## ordered Sn0.25Ge0.75O2 [C2/m]
GW (G0W0@PBE) results
computed minimum direct band gap: 3.175 eV

## C22H12S4 [P-1], at 2 gigapascals
HSE06+D3 results
computed minimum direct band gap: 2.278 eV

## pyrite-type GeN2
HSEsol results
computed minimum direct band gap: 4.337 eV

## RuGa2 [Fddd], +1% equibiaxial strain in (001)
QSGW results
computed minimum direct band gap: 1.515 eV

## InNbO4 [P2/c], uniaxial strain ε = +1.5% along [010]
GW (G0W0@HSE06) results
computed minimum direct band gap: 5.313 eV
median optical excitation energy: 9.340 eV

## La4Ti3O12 [R-3], +5.4% shear strain between [11-20] and [1-100]
PBEsol results
computed minimum direct band gap: 2.800 eV
lab value: La4Ti3O12 (R-3): optical gap 3.9 eV (at an unstated temperature, from a diffuse-reflectance Tauc plot, on a powder)

## Cu2CdSiS3Se [Cm]
PBEsol0 results
computed minimum direct band gap: 2.686 eV

## Ba3La4O9 [R3]
evGW0@r2SCAN results
computed minimum direct band gap: 4.501 eV